DFT results

compound, symmetry, case, measured, theory, remark, result
MoSSe, Imm2, "sheet, 2 layers", -, optB88-vdW, -, VBM depth below vacuum 5.37 eV
Al2Ga2PSb3, Pm, "Sn substituting for Sb (Sn_Sb) (site 3 of 3), 8.33% Sn", -, PBEsol, -, unit cell dimension a 6.966 Å; cell length b 4.166 Å; unit-cell parameter c 7.322 Å; mean dopant–neighbour distance over the 4 closest atoms 2.628 Å; ΔV/V (per-atom volumes) -0.251 %
cubic silver oxide(1 1 1), Pn-3m, 5.6 Å film, -, r2SCAN, -, surface formation energy 0.67 J/m²
GaAlCdSe4, C2, -, -, PBEsol, -, mixing enthalpy with respect to I-4 CdGa2Se4 and I-4 CdAl2Se4 0.299 meV per atom
AlGaO3, P-1, "In substituting for Al (In_Al), 1 in 6", -, PBE, doubtful: it includes the strain energy of another functional's geometry, substitution energy 4.17 eV
La2O2Se (lanthanum oxyselenide), P-3m1, "(11-20) face, 8.1 Å film", -, HSE06@PBE, -, calculated minimum vertical band gap 3.493 eV
CaHBr (calcium hydride bromide), P4/nmm, "sheet, 2 layers", -, PBE, -, VBM depth below vacuum 6.98 eV
4H-germanium(0001), -, "13.1 Å film, hydrogen-capped", -, PBE, -, VBM depth below vacuum 4.31 eV
rock-salt HfC, Fm-3m, "(001) surface, 4.7 Å film", "HfC (phase not stated): mean surface energy = 2.13 J/m² (1723 K, multiphase equilibrium)", PBE, -, surface formation energy 1.84 J/m²
ScIn2GaO6, R3, -, -, PBEsol, -, E_f -2.19 eV atom⁻¹
Ti3GeO8, Pm, -, -, PBEsol, -, unit cell dimension a 5.822 Å; cell length b 3.726 Å; unit-cell parameter c 8.830 Å
AgCd, P4/mmm, -, AgCd (Pm-3m): volume = 18.46 Å³/atom (diffraction), r2SCAN, -, average volume per atom 18.8 Å^3/atom